| Formula | Symmetry | Case | Functional | Remark | Result | lab value |
|---|---|---|---|---|---|---|
| In₂S₃ | R-3c, rhombohedral | +0.5% biaxial strain parallel to (10-10) | HSE06 | - | lattice constant c 17.75 Å; density 4.865 g/cm³; mean distance to the nearest neighbour 2.561 Å; shortest distance from In to its first shell of neighbours 2.559 Å; longest distance from In to its first shell of neighbours 2.719 Å; strain normal to the (10-10) plane -0.485 % | unstrained In2S3 (I41/amd): density 4.63 g/cm³; unstrained In2S3 (R-3c): a = 6.561, c = 17.57 Å (diffraction) |
| Pt₆InSi | P4/mmm, tetragonal | - | SevenNet-0 (machine-learned potential) | - | energy of formation -0.38 eV/atom | - |
| Hf₃TiCN₃ | P4/mmm, tetragonal | - | HISS | - | density of states within about 0.2 eV of the Fermi level 0.244 states/eV per atom | - |
| RbZnGaBr6 | P312 | - | PET-OMAD-S (machine-learned potential) | without LO-TO splitting | top optical phonon 212 cm-1 | - |
| Mg₂SnZn₂Te₅ | Imm2, orthorhombic | - | r2SCAN | - | energy of formation -0.60 eV/atom | - |
| Y4P3Sb | Cmmm | - | PBEsol | - | volume 23.6 Å³/atom | - |
| rock-salt HfC | Fm-3m, cubic | +1% strain applied along the [110] axis | PET-OMat-S (machine-learned potential) | - | lowest optical phonon at the zone centre (negative if imaginary) 351.1 cm⁻¹ | - |
| Ag₂MnPbTe₄ | I-42m, tetragonal | - | PET-OMat-S (machine-learned potential) | - | lowest optical phonon at the zone centre (negative if imaginary) 31.65 cm⁻¹ | - |
| Zn₄SSe₂Te | Pmm2, orthorhombic | shear strain of +2.4% between the [100] and [010] directions | HSE06 | - | mean distance to the nearest neighbour 2.463 Å; shortest distance from Te to its first shell of neighbours 2.609 Å; longest distance from Te to its first shell of neighbours 2.611 Å | - |
| AgZn₂GaSe₄ | I-42m, tetragonal | -2.4% strain applied along the [110] axis | Hartree-Fock | - | lowest optical phonon at the zone centre (negative if imaginary) 56.44 cm⁻¹ | - |
| stannite Cu₂CdSnSe₄ | - | +4.5% strain applied along the [001] axis | r2SCAN | - | energy relative to the unstrained cell 5.856 meV/atom; uniaxial stress, positive in tension 1.801 GPa | - |
| Au₃Ag | P-6m2, hexagonal | - | TM | - | density of states within about 0.2 eV of the Fermi level 0.291 states/eV per atom; mean Fermi velocity 12.51 10⁵ m/s | - |
| NbPd₆Ga | P4/mmm, tetragonal | - | PBEsol | - | density 11.34 g/cm³; mean distance to the nearest neighbour 2.737 Å; lattice constant a 3.890 Å; lattice constant c 7.757 Å; mean distance from the Pd site to its 12 nearest neighbours 2.748 Å | - |
| NbRuCu | P6₃/mmc, hexagonal | - | LDA | - | computed band gap 0.00 eV | - |
| Ti₃Si | I4/mmm, tetragonal | - | BEEF-vdW | - | volume 15.7 Å³/atom | - |
| Ra₄SO₃ | C2/m, monoclinic | - | PBEsol | - | static permittivity 20.3 | - |